First-principles data

We ran PBE0 on spinel Co2ZnO4 (remark: without LO-TO splitting) and found that its top optical phonon is 751 cm⁻¹. In experiments on Co2ZnO4 (Fd-3m), the highest zone-centre phonon is 717.8 cm⁻¹ (film, resonance Raman).
When AlTa2C MAX phase is calculated with r2SCAN, harmonic (remark: without LO-TO splitting), the top optical phonon is 666 cm⁻¹.
When fluorite CdF2 (Fm-3m, #225) is calculated with rVV10 (remark: without LO-TO splitting), the top optical phonon is 300 cm⁻¹. In the lab, it shows a highest zone-centre phonon of 315 cm⁻¹ (300 K, Raman scattering).
When α-KHF2 (I4/mcm, #140) is calculated with HSE06 (remark: without LO-TO splitting), the top optical phonon is 1383 cm⁻¹. Experiment gives it a highest zone-centre phonon of 1450 cm⁻¹ (infrared absorption between 90 and 293 K).